DFT results

The (001) surface of PtGa (space group P213) (7.5 Å film) was studied in r2SCAN meta-GGA, where its work function equals 4.71 eV.
A sheet of CdI2-type titanium ditelluride (2 layers thick) was studied in DFT-LDA, where its work function equals 5.12 eV. In the lab, TiTe2 (1T-CdI2 type, P-3m1) shows a work function of 5.5 eV ((001) face, very-low-energy electron diffraction).